Compound & Space group & Case & experiment & Method & Remark & Result \\
\hline
tetragonal MgAg$_{2}$SnSe$_{4}$ & #121 & - & - & SevenNet-l3i5+D3(BJ) (machine-learned potential) & - & Voigt–Reuss–Hill shear modulus 10.25 GPa; Hill-averaged Young's modulus 28.78 GPa; elastic constant C$_{11}$ 55.51 GPa; elastic constant C$_{12}$ 46.94 GPa; elastic constant C$_{13}$ 45.44 GPa; elastic constant C$_{33}$ 63.00 GPa \\
tetragonal K$_{2}$GaH$_{5}$ & #123 & - & - & PBEsol+D3(BJ) & - & lowest q = 0 optical phonon frequency ν$_{opt}$ (minus sign if imaginary) 95.42 cm-1 \\
orthorhombic Zn$_{7}$S$_{6}$Te & #44 & - & - & DFT-HSE06 & - & calculated energy band gap 2.0 eV \\
hexagonal Pd2Ge & P-62m & -2% biaxial strain in the (0001) plane & - & DFT-r2SCAN & - & calculated energy band gap 0.0 eV \\
B20 RuGe & P213 & - & band gap = 0.15 eV (B20 cubic, ceramic, electrical resistivity) & TM & - & calculated lowest direct band-gap energy E$_{dir}$ 0.285 eV \\
beta-Ge$_{3}$N$_{4}$ & #176 & - & - & B3LYP+SOC & - & calculated energy band gap 4.0 eV \\
tetragonal Ba$_{3}$TiSe$_{5}$ & #140 & - & - & DFT-r2SCAN & - & calculated energy band gap 1.3 eV \\
trigonal Al$_{2}$GaP$_{3}$Ge$_{3}$S$_{3}$ & #157 & - & - & r²SCAN+D3(BJ) & - & electron band mass 0.48 m₀ \\
cubic Ru$_{7}$Rh & #225 & - & - & OFR2 & - & V/N 13 Å^3/atom \\
tetragonal In$_{2}$GaAsSb$_{2}$ & #115 & at a pressure of 6 GPa & - & DFT-HSE06 & - & V/N 28 Å^3/atom \\
rhombohedral LaPd$_{2}$Sb & #166 & - & - & DFT-r2SCAN & - & V/N 22 Å^3/atom \\
orthorhombic ordered BeS$_{0.2}$Te$_{0.8}$ & #44 & - & - & DFT-r2SCAN & - & V/N 21 Å^3/atom \\
triclinic TiTeSe$_{2}$S$_{2}$ & #2 & (100)-plane biaxial strain: +2.4% & - & DFT (LDA) & - & N(E) within ~0.4 eV of E$_{F}$ 0.335 states/eV per atom; E$_{strained}$ − E$_{unstrained}$ 6.941 meV per atom; mean in-plane normal stress in the tension-positive convention 1.976 GPa \\
PtNiAl2 & Fm-3m & - & - & DFT-PBEsol & - & elastic constant C$_{44}$ 102.8 GPa; VRH Poisson's ratio 0.380 \\
SrAgIn & C2/m & - & - & PET-OMat-S (machine-learned potential) & - & lowest q = 0 optical phonon frequency ν$_{opt}$ (minus sign if imaginary) 55.85 cm-1 \\
In3Te4 & R-3m & +1.5% uniaxial strain along [1-100], other dimensions held & - & HSE06+D3(BJ) & - & calculated energy band gap 0.0 eV \\
Pt8Ni2ZnHg & I4/mmm & - & - & DFT (LDA) & doubtful: it includes the strain energy of another functional's geometry & formation energy from the elements -0.1 eV per atom \\
trigonal NbTiPtSe$_{6}$ & #156 & - & - & LDA (VWN) & - & N(E) within ~0.2 eV of E$_{F}$ 0.403 states/eV per atom \\
tetragonal Ba$_{2}$Ag$_{2}$SeTeCl$_{2}$ & #99 & - & - & PET-MAD-S 1.6+D3(BJ) (machine-learned potential) & - & elastic constant C$_{44}$ 21.94 GPa; VRH Poisson's ratio 0.299; longitudinal wave speed c$_{L}$ in a polycrystal 3.260 km s⁻¹; transverse acoustic velocity v$_{T}$ in polycrystalline form 1.745 km s⁻¹; Debye temperature from elastic constants 192.4 K \\
orthorhombic YHSe$_{2}$ & #31 & - & - & vdW-DF3-opt1 & - & formation energy from the elements -1.2 eV per atom \\
trigonal ZnAt$_{2}$ & #164 & - & - & PET-MAD-S 1.6+D3(BJ) (machine-learned potential) & - & lowest q = 0 optical phonon frequency ν$_{opt}$ (minus sign if imaginary) 43.48 cm-1 \\
LaH2Br & R-3m & at 6 GPa & - & DFT (LDA) & without LO-TO splitting & top zone-centre optical mode 1221 cm-1 \\
tetragonal Sr$_{2}$Ge$_{3}$Al$_{5}$ & #115 & - & - & PET-MAD-S 1.6 (machine-learned potential) & - & V/N 22 Å^3/atom \\
monoclinic CaAs$_{2}$ & #12 & - & - & DFT-r2SCAN & - & calculated energy band gap 0.0 eV \\